DFT results

formula & space group & theory & remark & heat of formation [eV/atom] & experiment \\
\hline
Hg$_2$Zn$_3$SSe$_4$ & R3m, rhombohedral & r2SCAN+SOC & - & -0.61 & - \\
PtCuAl$_2$ & Cm, monoclinic & DFT-HSE06 & doubtful: it includes the strain energy of another functional's geometry & -0.68 & - \\
Ta$_5$Rh$_2$ & I4/mmm, tetragonal & SevenNet-0 (machine-learned potential) & - & -0.30 & - \\
Ti5Al & Cmmm & r2SCAN+D3(BJ)-ATM & - & -0.17 & - \\
In$_2$Ge$_2$ScGaS$_6$ & C2, monoclinic & DFT-r2SCAN & - & -0.71 & - \\
KRb2InF4 & Pm & DFT (LDA) & - & -2.58 & - \\
MgZnO2 & I41/amd & DFT (LDA) & doubtful: it includes the strain energy of another functional's geometry & -2.32 & - \\
Rb$_3$AgI$_2$ & Immm, orthorhombic & DFT-HSE06 & - & -1.08 & - \\
SiP (silicon phosphide) & P6$_3$/mmc, hexagonal & HSE06+D3(BJ) & - & 0.02 & SiP (Cmc21): formation enthalpy = -15 kcal/mol \\
SrTi$_2$N$_3$ & Immm, orthorhombic & TM & - & -1.53 & - \\
In$_2$Au$_2$Pd & P-3m1, trigonal & DFT (LDA) & doubtful: it includes the strain energy of another functional's geometry & -0.22 & - \\
Hg$_2$Sn$_2$Bi$_3$As & C2, monoclinic & rSCAN & doubtful: it includes the strain energy of another functional's geometry & 0.07 & - \\
Zr2CuAl2 & P4/mbm & DFT-PBEsol & - & -0.37 & - \\
HfCuAl & P4/nmm, tetragonal & r2SCAN+SOC & - & -0.29 & - \\
Hf$_4$Zr$_2$TiCrN$_4$ & Imm2, orthorhombic & PET-OMat-S (machine-learned potential) & - & -1.14 & - \\
WPt$_2$Ni & I4/mmm, tetragonal & DFT-HSE06 & doubtful: it includes the strain energy of another functional's geometry & -0.26 & - \\
AgNiSb$_2$ & P-3m1, trigonal & DFT-r2SCAN & - & -0.10 & - \\
Ca2SiSe2S2 & Cc & r2SCAN+D3(BJ) & doubtful: it includes the strain energy of another functional's geometry & -1.69 & - \\
ScIn2AlN4 & P2/m & PET-OMAD-S (machine-learned potential) & - & -0.68 & - \\
Mg$_4$ZnSe$_5$ & R3m, rhombohedral & DFT (LDA) & - & -1.06 & - \\
Cs3SbS3 & R3m & DFT-r2SCAN & - & -1.15 & - \\
Hg$_3$Se$_2$Te & P3m1, trigonal & DFT-PBEsol & - & -0.17 & - \\
CaGa$_2$S$_4$ (calcium thiogallate) & Cccm, orthorhombic & r2SCAN+D3(BJ)-ATM & - & -1.38 & - \\
Ni2CuAl3 & P-3m1 & DFT-PBEsol & - & -0.54 & - \\
Ta2VCrCo2 & C2/m & optB88-vdW & doubtful: it includes the strain energy of another functional's geometry & -0.20 & - \\
HfPd & Cmcm, orthorhombic & DFT-r2SCAN & - & -0.69 & formation enthalpy = -134.8 kJ/mol (high-temperature mixing calorimetry at 1400 K) \\
Sc2GeS4 & R-3m & HSE06+D3(BJ) & - & -0.99 & - \\
HfZrMg$_{10}$ & C2/m, monoclinic & DFT-HSE06 & - & 0.08 & - \\
Ca$_7$Be & P-6m2, hexagonal & DFT (LDA) & doubtful: it includes the strain energy of another functional's geometry & 0.28 & - \\
Fr2CuAgTiSe4 & C222 & TM & - & -0.94 & - \\
Cd$_2$Zr$_2$Zn & I4/mmm, tetragonal & N12 & - & -0.17 & - \\
Bi2TaNbO8 & P2 & MACE-MPA-0 (machine-learned potential) & - & -2.32 & - \\